DFT (PBEsol) gives Hf0.5Zr0.5O2 (polar orthorhombic Pca2₁) doped with La on 12.5% of the cation sublattice and charge-balanced by vacancies on 3.12% of O sites ((111) film at +2% biaxial strain, one quasi-random Hf14Zr14La4O62 cell) (remark: not checked against measurements; the polar phase is strongly distorted) a lattice constant a of 5.301 Å, a b lattice parameter of 5.156 Å and a c of 5.188 Å.
DFT (PBEsol) gives planar-constrained hexagonal h-Al0.83Sc0.17N with 12.5% of the cations replaced by La (stress-free, one quasi-random Al34Sc8La6N48 cell) (remark: not checked against measurements) a lattice constant a of 3.517 Å and a c of 4.335 Å.
HSE06 hybrid DFT predicts that wurtzite AlN co-doped with Mg (25% of cation sites) and V (12.5% of cation sites) (stress-free, one quasi-random Al30Mg12V6N48 cell) (remark: not checked against measurements) has a lattice constant a of 3.179 Å and a c of 5.024 Å.
As measured, AuBe (P213) has a = 4.668 Å (cubic FeSi-type B20, 300 K, powder X-ray diffraction). r2SCAN meta-GGA predicts that the Au-Be compound AuBe (space group P213, no. 198) has an a of 4.687 Å.
r2SCAN meta-GGA gives wurtzite GaN with B on 8.33% of the cation sites ((0001) film at +1% biaxial strain, one quasi-random Ga44B4N48 cell) (remark: not checked against measurements) a lattice constant a of 3.163 Å and a c of 5.079 Å.
r2SCAN+rVV10 predicts that BaTiO3 perovskite ((001) film clamped to the lattice of SrMoO3, space group Cm, pseudocubic axes a ≤ b) (remark: not checked against measurements) has an a of 3.961 Å, a b-axis lattice constant of 3.961 Å, a lattice constant c of 4.074 Å, a volume per f.u. of 63.93 Å³, an average cation–anion–cation bond angle between linked octahedra of 172.7 deg and a maximum absolute deviation of the lattice angles α, β, γ from 90° of 0.1 deg.
DFT (PBEsol) gives BaZrO3 perovskite ((001) film at -2% biaxial strain, space group I4/mcm, pseudocubic axes a ≤ b) (remark: not checked against measurements) an a of 4.094 Å, a b-axis lattice constant of 4.094 Å, a lattice constant c of 4.240 Å, a volume per f.u. of 71.09 Å³ and an average cation–anion–cation bond angle between linked octahedra of 169.1 deg.
r2SCAN meta-GGA predicts that the layered hexagonal polymorph of AlN (kept unbuckled) containing 8.33% magnesium in its cation sublattice and 8.33% oxygen in its anion sublattice (stress-free, one quasi-random Al44Mg4N44O4 cell) (remark: not checked against measurements) has a lattice constant a of 3.306 Å and a c of 4.157 Å.
r2SCAN meta-GGA predicts that polar orthorhombic (Pca21) ZrO2 with uncompensated vacancies on 3.12% of the O sites ((001) film at +2% biaxial strain, Zr32O62 cell) (remark: not checked against measurements) has a lattice constant a of 5.388 Å, a b lattice parameter of 5.175 Å and a c of 5.021 Å.
DFT-LDA gives planar-constrained hexagonal h-Al0.75Sc0.25N with 8.33% of the cations replaced by Y (clamped to the wurtzite phase's (0001) plane at +3% biaxial strain, one quasi-random Al32Sc12Y4N48 cell) (remark: not checked against measurements) a lattice constant a of 3.364 Å and a c of 4.362 Å.
r2SCAN meta-GGA gives La3B2N4 (space group Immm, no. 71) (axes a < b < c) an a of 3.632 Å, a b lattice parameter of 6.421 Å and a lattice constant c of 11.000 Å.
Experiment gives YNiGe (Pnma) a = 6.9, b = 4.203, c = 7.287 Å (Guinier powder X-ray diffraction, on the paper's own axes). r2SCAN meta-GGA predicts that the yttrium nickel germanide YNiGe (space group Pnma, no. 62) (axes b < a < c) has an a of 6.933 Å, a b lattice parameter of 4.209 Å and a lattice constant c of 7.250 Å.
DFT (PBEsol) predicts that (Ga, H) co-doped anatase TiO2 (1 Ga_Ti + 1 H_i in 16 f.u.) (lowest arrangement found, stress-free, space group P1, the ideal anatase cell's axes a ≤ b) (remark: not checked against measurements) has an a of 3.769 Å, a b-axis lattice constant of 3.776 Å, a lattice constant c of 9.580 Å, a volume per f.u. of 34.08 Å³ and a maximum absolute deviation of the lattice angles α, β, γ from 90° of 0.1 deg.
r2SCAN meta-GGA gives the polar Pca2₁ phase of ZrO2 with 6.25 cat.% Ga and 6.25 cat.% Ta (stress-free, one quasi-random Zr28Ga2Ta2O64 cell) (remark: not checked against measurements) a lattice constant a of 5.294 Å, a b lattice parameter of 5.042 Å and a c of 5.077 Å.
Experimentally, NiP3 (Im-3) has a = 7.819 Å. r2SCAN meta-GGA gives NiP3 (space group Im-3) an a of 7.797 Å.
r2SCAN+rVV10 predicts that perovskite SrHfO3 with 1 Y for Hf and 1 Nb for Hf in 8 formula units (lowest arrangement found, stress-free, space group P-1, pseudocubic axes a ≤ b ≤ c) (remark: not checked against measurements) has an a of 4.081 Å, a b-axis lattice constant of 4.089 Å, a lattice constant c of 4.090 Å, a volume per f.u. of 68.26 Å³, an average cation–anion–cation bond angle between linked octahedra of 156.5 deg and a maximum absolute deviation of the lattice angles α, β, γ from 90° of 0.3 deg.